At the PET-MAD-S 1.6 (machine-learned potential) level, NbVS5 (P4/nmm) (remark: without LO-TO splitting) shows an ω<sub>max</sub>(Γ) of 522 cm⁻¹.
According to PBEsol, In<sub>5</sub>AgCu (I4mm) (remark: without LO-TO splitting) has an ω<sub>max</sub>(Γ) of 131 cm⁻¹.
According to MACE-MPA-0 (machine-learned potential), K<sub>6</sub>OSe<sub>2</sub> (P-3m1) (remark: without LO-TO splitting) has an ω<sub>max</sub>(Γ) of 277 cm⁻¹.
According to PET-OMAD-S (machine-learned potential), ZrTa3Ge2 (Fmm2) (remark: without LO-TO splitting) has an ω<sub>max</sub>(Γ) of 296 cm⁻¹.
According to HSE06+D3(BJ), C<sub>2</sub>H<sub>2</sub>N<sub>2</sub>S (Pnma) (P = 2 GPa) (remark: without LO-TO splitting) has an ω<sub>max</sub>(Γ) of 3508 cm⁻¹.
At the SevenNet-0 (machine-learned potential) level, CsAu<sub>2</sub>PO<sub>4</sub> (I-42m) (remark: without LO-TO splitting) shows an ω<sub>max</sub>(Γ) of 825 cm⁻¹.
At the PBEsol level, GaVSe<sub>4</sub> (Pnc2) (remark: without LO-TO splitting) shows an ω<sub>max</sub>(Γ) of 266 cm⁻¹.
Measurements on CBrN (Pmmn) at ambient pressure find a highest zone-centre phonon of 2190 cm⁻¹ (polycrystal, 78 K, Raman). At the r2SCAN+D3(BJ) level, CBrN (P4/nmm) (P = 0.5 GPa) (remark: without LO-TO splitting) shows an ω<sub>max</sub>(Γ) of 2244 cm⁻¹.
At the MACE-MPA-0 (machine-learned potential) level, NpCuAsO (P4/nmm) (remark: without LO-TO splitting) shows an ω<sub>max</sub>(Γ) of 386 cm⁻¹.
According to MACE-MPA-0 (machine-learned potential), In<sub>4</sub>AlSb<sub>2</sub>As<sub>3</sub> (R3m) (remark: without LO-TO splitting) has an ω<sub>max</sub>(Γ) of 300 cm⁻¹.
At the MACE-MPA-0 (machine-learned potential) level, Co5Pt2PdNi2 (P4/mmm) (remark: without LO-TO splitting) shows an ω<sub>max</sub>(Γ) of 229 cm⁻¹.
At the MACE-MPA-0 (machine-learned potential) level, BaSn<sub>3</sub>O<sub>4</sub> (P-62c) (remark: without LO-TO splitting) shows an ω<sub>max</sub>(Γ) of 537 cm⁻¹.
At the HSE06 level, Y3Tl (Pm-3m) (-1.5% biaxial strain in the (111) plane) (remark: without LO-TO splitting) shows an ω<sub>max</sub>(Γ) of 176 cm⁻¹.
According to PET-OMAD-S (machine-learned potential), Pb4Sn2S3Te3 (P3m1) (remark: without LO-TO splitting) has an ω<sub>max</sub>(Γ) of 210 cm⁻¹.
According to MACE-MPA-0 (machine-learned potential), Y4BiSb3 (Cmmm) (remark: without LO-TO splitting) has an ω<sub>max</sub>(Γ) of 166 cm⁻¹.
At the PET-OMat-S (machine-learned potential) level, Ti<sub>3</sub>NbN (Pm-3m) (remark: without LO-TO splitting) shows an ω<sub>max</sub>(Γ) of 570 cm⁻¹.